{"formula": "AgBiTe2", "sg": "R3m", "case": "temperature: 300, bands: hse06, doping: 20", "xc": "Boltzmann transport at a constant relaxation time (r2SCAN's bands fitted to HSE06's, with spin-orbit coupling)", "Seebeck coefficient with 10²⁰ holes per cm³ at 300 K from the bands alone [μV/K]": 154, "conductivity mass with 10²⁰ holes per cm³ at 300 K [mₑ]": 0.63, "complexity factor with 10²⁰ holes per cm³ at 300 K": 3.2, "peak power factor with holes at 300 K for 10 fs [μW/(cm K²)]": 13.7, "peak power factor with holes at 300 K for 10 fs along the best axis [μW/(cm K²)]": 15.2, "ratio of the best axis's peak power factor with holes at 300 K to the worst axis's at that doping": 1.4}
{"formula": "CdIn", "sg": "Cmcm", "xc": "r²SCAN", "bulk modulus [GPa]": 46}
{"formula": "Hf2Sb3", "sg": "P4/nmm", "xc": "r2SCAN+rVV10, from the Fermi surface", "mean plasma frequency [eV]": 3.62}
{"formula": "Zn2Cd2BaSe4S", "sg": "P-4m2", "xc": "HSE", "theoretical least direct gap [eV]": 2.32}
{"formula": "ramsdellite TiO2", "sg": "Pnma", "experiment": "density = 3.87 g/cm³ (TiO2-R (ramsdellite)); TiO2 (anatase, I41/amd): smallest direct gap = 3.98 eV (experiment quoted from earlier work)", "xc": "B3LYP", "theoretical least direct gap [eV]": 4.49, "density [g/cm³]": 3.78, "energy above competing phases [meV/atom]": 75}
{"formula": "PbSiF6(112)", "sg": "P4_2/mcm", "xc": "r2SCAN+rVV10", "surface energy [J/m2]": 0.43}
{"formula": "ZnMg3Ge4As8", "sg": "P-4", "xc": "HSE", "theoretical band gap [eV]": 1.36}
{"formula": "W6ZrLi8N12", "sg": "C2/m", "case": "temperature: 300", "xc": "Boltzmann equation in r2SCAN", "mean lattice thermal conductivity at 300 K by the Boltzmann equation in r2SCAN [W/(m K)]": 32.39, "lattice thermal conductivity in r2SCAN at 300 K in the worst direction [W/(m K)]": 5.66, "ratio of the lattice thermal conductivity in r2SCAN at 300 K in the best direction to that in the worst": 8.4, "mean width of the phonons, as a share of their frequency, in r2SCAN at 300 K [%]": 0.5}
{"formula": "LaNiRuP2", "sg": "I-4m2", "xc": "r²SCAN", "volume [Å³/atom]": 17.1}
{"formula": "Mo3Cs2O10", "sg": "C2/c", "case": "temperature: 300", "xc": "Boltzmann equation in r2SCAN", "mean width of the phonons, as a share of their frequency, in r2SCAN at 300 K [%]": 29.5}
{"formula": "VBe2N3", "sg": "Cmc2_1", "xc": "r²SCAN", "volume [Å³/atom]": 8.7}
{"formula": "TeO2", "sg": "Fdd2", "experiment": "TeO2 (P41212): formation enthalpy = -324.8 kJ/mol", "xc": "HSE", "formation energy [eV/atom]": -0.92}
{"formula": "RbB2PO6", "sg": "I-42d", "xc": "HSE", "theoretical least direct gap [eV]": 7.95, "theoretical band gap with spin-orbit coupling [eV]": 7.95}
{"formula": "In2AlN3", "sg": "Cmc21", "xc": "Boltzmann equation in the hybrid HSE06", "share of the lattice thermal conductivity that is tunnelling between modes at 300 K by the Boltzmann equation in HSE06 [%]": 0.16, "ratio of the best direction's lattice thermal conductivity to the worst's at 300 K by the Boltzmann equation in HSE06": 1.18, "lattice thermal conductivity in its worst direction at 300 K by the Boltzmann equation in HSE06 [W/(m K)]": 47.70, "mean width of the phonons, as a share of their frequency, at 300 K by the Boltzmann equation in HSE06 [%]": 0.36, "mean lattice thermal conductivity at 300 K by the Boltzmann equation in HSE06 [W/(m K)]": 52.79, "mean lattice thermal conductivity in HSE06 at 300 K in grains of 20 nm [W/(m K)]": 5.9}
{"formula": "CuPrO3", "sg": "R-3c", "xc": "r2SCAN+U", "formation energy [eV/atom]": -2.21}
{"formula": "Ba3Ga2Ge4", "sg": "C2/m", "xc": "r²SCAN", "density [g/cm³]": 5.74, "cohesive energy [eV/atom]": 3.64, "states at Fermi level [per eV per atom]": 0.065}
{"formula": "Mo2WO6", "sg": "P4_2/mnm", "xc": "r2SCAN+U", "remark": "without scattering by spins", "lattice thermal conductivity along a at 300 K by the Boltzmann equation in r2SCAN+U [W/(m K)]": 26.79, "lattice thermal conductivity along b at 300 K by the Boltzmann equation in r2SCAN+U [W/(m K)]": 26.79, "lattice thermal conductivity along c at 300 K by the Boltzmann equation in r2SCAN+U [W/(m K)]": 24.01, "lattice thermal conductivity in its best direction at 300 K by the Boltzmann equation in r2SCAN+U [W/(m K)]": 26.79, "mean lattice thermal conductivity with one isotope of each element at 300 K by the Boltzmann equation in r2SCAN+U [W/(m K)]": 26.63}
{"formula": "Sc2CuN", "sg": "P4/nmm", "xc": "r²SCAN", "net magnetic moment [μB/atom]": 0.00}
{"formula": "PtZrGe", "sg": "P6_3mc", "xc": "r²SCAN", "bulk modulus [GPa]": 152}
{"formula": "Hf4NbN5", "sg": "I4/m", "xc": "linear response in PBEsol", "electron-phonon coupling λ": 0.72}
{"formula": "Nb2ZrC3", "sg": "P-3m1", "xc": "isotropic Eliashberg theory in PBEsol", "superconducting temperature by isotropic Eliashberg theory [K]": 6.0}
{"formula": "BaAgTiSbO6", "sg": "F-43m", "xc": "HSE", "theoretical band gap [eV]": 3.47}
{"formula": "LiTaO2", "sg": "R-3m", "xc": "r2SCAN+rVV10", "shear modulus [GPa]": 104, "Young's modulus [GPa]": 261}
{"formula": "Al3InSb4", "sg": "I-42m", "case": "temperature: 600, bands: hse06, carriers: electrons, doping: 19", "xc": "phonons at Γ and the response to a field (r2SCAN)", "static permittivity, as AMSET was given it": 12.7, "polar phonon's effective energy [meV]": 30}
{"formula": "TiV3Ge2Si6", "sg": "C222", "xc": "r²SCAN", "density [g/cm³]": 5.32, "energy above competing phases [meV/atom]": 106, "states at Fermi level [per eV per atom]": 0.42}
{"formula": "HfBeSi", "sg": "P63/mmc", "xc": "GGA-PBEsol", "formation energy [eV/atom]": -0.70}
{"formula": "chalcopyrite BeSiP2", "xc": "r2SCAN+rVV10", "density [g/cm³]": 2.48, "energy above competing phases [meV/atom]": -153, "cohesive energy [eV/atom]": 4.40}
{"formula": "Mg3Rb2Cs2Br4Cl6", "sg": "Cmce", "xc": "r²SCAN", "shear modulus [GPa]": 9, "Young's modulus [GPa]": 24}
{"formula": "V4CAs3", "sg": "P63/mmc", "case": "(10-17) surface", "xc": "GGA-PBEsol", "surface energy [J/m2]": 1.92}
{"formula": "Hf3O", "sg": "R-3c", "xc": "r²SCAN", "density [g/cm³]": 13.36, "energy above competing phases [meV/atom]": 6, "cohesive energy [eV/atom]": 6.94, "states at Fermi level [per eV per atom]": 0.25}
{"formula": "HfGeTe", "sg": "P4/nmm", "xc": "r2SCAN+rVV10", "theoretical band gap [eV]": 0.00}
{"formula": "CaTa2O6", "sg": "Pbcn", "xc": "r²SCAN", "bulk modulus [GPa]": 115}